Calculated properties

[PW91] ordered Ga0.5Al0.5As0.5Sb0.5 in R3m, no. 160 (remark: doubtful: the gap is so narrow that the bands may be inverted): mean electron mass = 0.05 electron masses
[PBEsol] NaAuSe (sodium gold selenide) in P6_3/mmc, no. 194: lowest optical phonon at the zone centre (negative if imaginary) = 28.85 cm⁻¹
[LDA] Ga2S3 (gallium sulfide) in Imm2, no. 44, under an applied pressure of 4 GPa: static permittivity = 10.4 [observed: Ga2S3 (γ, F-43m) at ambient pressure: static permittivity = 7.5 (298 K, infrared reflectivity)]
[PBE] cubic perovskite BaO3Zr, biaxially strained by +0.8% in the (110) plane: calculated smallest direct gap = 3.279 eV [observed: unstrained BaO3Zr (cubic perovskite, Pm-3m): smallest direct gap = 4.89 eV (UV-visible transmittance)]
[GFN1-xTB (tight binding)] 3R-MoSe2 in R3m, -3% biaxial strain in the (0001) plane, other dimensions held (remark: doubtful: it relaxed to a cell whose proportions differ from the given one's by over 8%): energy relative to the unstrained cell = 18.82 meV/atom, mean in-plane stress, positive in tension = -5.283 GPa
[PBE] MgZn6Se7 in R3m, -0.8% biaxial strain in the (0001) plane: strain normal to the (0001) plane = 0.503 %
[PET-OMat-S (machine-learned potential)] Cs2LiSbI6 in P4/mmm: shear modulus (Hill average) = 5.43 GPa, Young's modulus (Hill average) = 14.07 GPa, elastic constant C11 = 33.93 GPa, elastic constant C12 = 6.20 GPa, elastic constant C13 = 5.20 GPa, elastic constant C33 = 13.12 GPa
[GW (G₀W₀@PBE)] LuTaO4 in P-4m2 (remark: doubtful): calculated smallest direct gap = 2.785 eV
[PBE+D4] ordered Na0.5Li0.5Cl in Amm2, no. 38: mean electron mass = 0.45 electron masses
[r2SCAN] ilmenite-type LiNbO3: mean electron mass = 2.49 electron masses
[r2SCAN] ordered Al0.75In0.25 in Pm-3m, no. 221: density of states within about 0.2 eV of the Fermi level = 0.393 states/eV per atom, mean Fermi velocity = 13.23 10⁵ m/s
[PET-OMat-S (machine-learned potential)] MgHgSeTe in Pmm2: energy of formation = -0.60 eV per atom
[PBEsol] GeSnSi4N8 in P1, -1.2% uniaxial strain along [100]: calculated band gap = 2.71 eV
[PBE] Fe3Co3S8 in R-3m, +3% biaxial strain in the (0001) plane (remark: doubtful): lattice constant a = 6.707 Å, lattice constant c = 16.21 Å, density = 4.738 g/cm³, mean distance to the nearest neighbour = 2.187 Å, shortest distance from S to its first shell of neighbours = 2.128 Å, longest distance from S to its first shell of neighbours = 2.325 Å
[MACE-MPA-0 (machine-learned potential)] O4SiTi in P2, no. 3, under an applied pressure of 5 GPa: volume = 14.5 Å³ per atom
[SevenNet-l3i5 (machine-learned potential)] LaAgO3 in R-3c, started as R-3c: volume = 14.0 Å³ per atom
[PBEsol] ordered Sn0.375Si0.125Ge0.5 in Amm2, no. 38, +1.6% [001] uniaxial strain, lateral dimensions fixed: density of states within about 0.2 eV of the Fermi level = 0.098 states/eV per atom
[PET-OMAD-S (machine-learned potential)] ordered Na0.5Li0.5Ge in C2, no. 5: volume = 20.1 Å³ per atom
[PBE+U] Gd5Ga2As in Amm2: energy of formation = -0.66 eV per atom
[r2SCAN] LaLuO6ScY in R3, no. 146: energy of formation = -3.77 eV per atom
[RPBE] CNNbV in P4/mmm, no. 123, biaxially strained by +2.4% in the (001) plane: calculated band gap = 0.00 eV
[PET-OMat-S (machine-learned potential)] ZrTi3NbN5 (zirconium titanium niobium nitride) in I4mm, no. 107, biaxially strained by -1.5% in the (001) plane: volume = 10.3 Å³ per atom
[PBEsol] MgZnGe2O6 in Cm: volume = 11.0 Å³ per atom
[PBE] YGaAl2N4 (yttrium gallium aluminum nitride) in P3m1, no. 156, cell parameters taken from InGaAl2N4: mean distance to the nearest neighbour = 1.935 Å, mean distance from the Y site to its 4 nearest neighbours = 2.161 Å